MnCoZn4 (space group Immm)
functional: hybrid DFT (HSE06)
magnetic moment per atom: 0.98 Bohr magnetons per atom

Co3Se6V (space group R-3)
functional: DFT (r2SCAN)
magnetic moment per atom: 0.20 Bohr magnetons per atom

F6Ga4Ni3O6 (space group I-43m)
functional: DFT (r2SCAN)
magnetic moment per atom: 0.10 Bohr magnetons per atom

Co4Fe4Ga4NbTa3 (space group P-43m)
functional: DFT (r2SCAN)
magnetic moment per atom: 0.25 Bohr magnetons per atom

CCo2MgRh (space group P4/mmm), (001)-plane biaxial strain: +1.5%
functional: PBEsol+SOC
magnetic moment per atom: 0.20 Bohr magnetons per atom

Eu2O2Te (space group P-3m1)
functional: LDA (VWN)
magnetic moment per atom: 2.51 Bohr magnetons per atom

AlRhU (space group P-62m), +0.75% strain applied along the [0001] axis
functional: HISS
magnetic moment per atom: 0.74 Bohr magnetons per atom
observed: unstrained AlRhU (P-62m): saturation moment per atom = 0.35 μB (single crystal, 2 K, SQUID magnetometry)

MnVSe3 (space group P21/m)
functional: DFT (r2SCAN)
magnetic moment per atom: 0.00 Bohr magnetons per atom